Simulation summary

crystal; space group; theory; theoretical minimum direct band gap [eV]; experimental value
chalcopyrite ZnSnAs2; -; r2SCANh; 0.585; band gap = 0.7 eV (polycrystal, thermal gap from Arrhenius slope of high-temperature conductivity)
As6 Ga5 In1; P3m1, no. 156; r2SCAN0; 1.780; -